DFT results

MgSnN2 in Pna21; r2SCAN meta-GGA; mean atomic volume: 13.9 Å^3/atom
La2Mn2O5 in Ima2; r2SCAN+U; mean atomic volume: 14.5 Å^3/atom
LiY2S2F3 in P4mm; r2SCAN meta-GGA; mean atomic volume: 15.8 Å^3/atom
NbCoSi in Pnma; r2SCAN meta-GGA; mean atomic volume: 13.2 Å^3/atom
SrCuScSe3 in P21/m; HSEsol; mean atomic volume: 22.8 Å^3/atom
CaBi2XeO4 in P4/mmm; r2SCAN+rVV10; mean atomic volume: 20.9 Å^3/atom
alpha-rubidium tetrafluoroaluminate in P4/mbm; DFT (PBE); mean atomic volume: 14.6 Å^3/atom; vs experiment: volume 13.75 Å³/atom (diffraction)
Zr6BeSb2 in P-62m; r2SCAN meta-GGA; mean atomic volume: 21.4 Å^3/atom
SiAs2S5 in C2; r2SCAN+rVV10; mean atomic volume: 28.6 Å^3/atom
Y2Co15Cu2 in R-3m; r2SCAN meta-GGA; mean atomic volume: 12.8 Å^3/atom
CaLaIr4 in F-43m, no spin; r2SCAN meta-GGA; mean atomic volume: 18.5 Å^3/atom
K2TaBr6 in I4/mmm; r2SCAN meta-GGA; mean atomic volume: 32.6 Å^3/atom
Ba2CaTeO6 in Fm-3m; r2SCANh; mean atomic volume: 14.8 Å^3/atom
GdHg2In5 in I4/mmm; r2SCAN meta-GGA; mean atomic volume: 25.1 Å^3/atom
Mg2Ni5CuB in I4mm; r2SCAN meta-GGA; mean atomic volume: 11.3 Å^3/atom
Cs2TiS3 in Cmcm; HSEsol; mean atomic volume: 30.1 Å^3/atom
Li2TaF7 in R3m; r2SCAN meta-GGA; mean atomic volume: 16.1 Å^3/atom
AlPS in Pnma; r2SCAN meta-GGA; mean atomic volume: 22.4 Å^3/atom
LiDyS2 in R-3m; r2SCAN meta-GGA; mean atomic volume: 20.3 Å^3/atom
silver selenide in R-3; r2SCAN meta-GGA; mean atomic volume: 22.3 Å^3/atom; vs experiment: Ag2Se (P212121): volume 19.86 Å³/atom (290 K, diffraction)
CsTl2I5 in R3; r2SCAN+rVV10; mean atomic volume: 48.0 Å^3/atom
MnIn3P3Se in R3m; r2SCAN meta-GGA; mean atomic volume: 25.6 Å^3/atom
Rb5Te2Br in R3m; r2SCAN meta-GGA; mean atomic volume: 49.0 Å^3/atom
Rb2C6I in P-3m1; r2SCAN meta-GGA; mean atomic volume: 19.1 Å^3/atom